Simulation summary

| compound | space group | case | functional | remark | result | expt. |
|---|---|---|---|---|---|---|
| tetragonal LaLuK2F8 | P4/mmm | superlattice with 1/1 periodicity | DFT-r2SCAN | - | enthalpy of formation -3.97 eV/atom | - |
| tetragonal Fr2PtH2 | I4/mmm | - | DFT-r2SCAN | - | enthalpy of formation -0.34 eV/atom | - |
| orthorhombic Mg2YSiGe | Cmmm | superlattice with 1/1 periodicity | DFT-HSE06 | doubtful: it includes the strain energy of another functional's geometry | enthalpy of formation -0.44 eV/atom | - |
| tetragonal BaFeCoP2 | I-4m2 | - | DFT-PBEsol | - | density of states within about 0.4 eV of the Fermi energy 0.536 states/eV per atom; isotropic shear modulus μ (Hill approximation) 68.04 GPa; VRH-averaged elastic modulus E 167.0 GPa; elastic constant C11 217.3 GPa; elastic constant C12 63.79 GPa; elastic constant C13 60.33 GPa | - |
| rocksalt GaTe | Fm-3m | - | DFT-r2SCAN | - | unit-cell edge length a 5.859 angstrom; ρ_calc 6.517 g/cm³; avg. NN distance rNN 2.929 angstrom; mean separation ⟨d⟩ between gallium and its 6 closest neighbors 2.929 angstrom | GaTe (monoclinic, C2/m): density 5.44 g/cm³ |
| tetragonal ordered PdAl0.5Ga0.5 | P4/mmm | superlattice with 1/1 periodicity | DFT-HSE06 | - | density of states within about 0.4 eV of the Fermi energy 0.270 states/eV per atom; isotropic shear modulus μ (Hill approximation) 44.09 GPa; VRH-averaged elastic modulus E 121.0 GPa; Poisson's ratio νH in the Hill approximation 0.373; polycrystalline longitudinal sound velocity 4.933 km s⁻¹; vt (polycrystal) 2.221 km s⁻¹ | - |
| trigonal Hf2NiCu3AlGa | P3m1 | superlattice with 2/2 periodicity | DFT-PBEsol | - | enthalpy of formation -0.41 eV/atom | - |
| Ta4MnP | P4/mcc | - | DFT-HSE06 | - | calculated band gap 0.00 eV | - |
| AgAu | P4/nmm | 4 + 4 superlattice | DFT-PBEsol | - | density of states within about 0.4 eV of the Fermi energy 0.273 states/eV per atom | - |
| NbPtSi | Pnma | - | r2SCAN+rVV10+SOC | - | average volume per atom 15.1 Å³ per atom | volume 15.00 Å³/atom (diffraction) |
| orthorhombic ordered MgSe0.5S0.5 | Pca21 | superlattice with 2/2 periodicity | B1WC | - | average volume per atom 24.0 Å³ per atom | - |
| orthorhombic MoWCr2Ni2 | Imm2 | superlattice with 1/1 periodicity | AM05 | - | calculated band gap 0.00 eV | - |
| tetragonal Cu6InSn | P4/nmm | superlattice with 2/2 periodicity | PET-OMAD-S (machine-learned potential) | - | isotropic shear modulus μ (Hill approximation) 28.25 GPa; VRH-averaged elastic modulus E 78.44 GPa; Poisson's ratio νH in the Hill approximation 0.388 | - |
| triclinic Cd3Hg3S4Se2 | P1 | superlattice with 1/1 periodicity | PET-MAD-S 1.6 (machine-learned potential) | - | compression modulus 53 GPa | - |
| Mg2Pd3Au3 | Pmm2 | 1 + 1 superlattice | DFT-r2SCAN | - | mean separation ⟨d⟩ between gold and its 12 closest neighbors 2.845 angstrom | - |
| HP3-SiS2 | - | - | DFT-PBEsol | - | average volume per atom 21.7 Å³ per atom | volume 21.34 Å³/atom (diffraction) |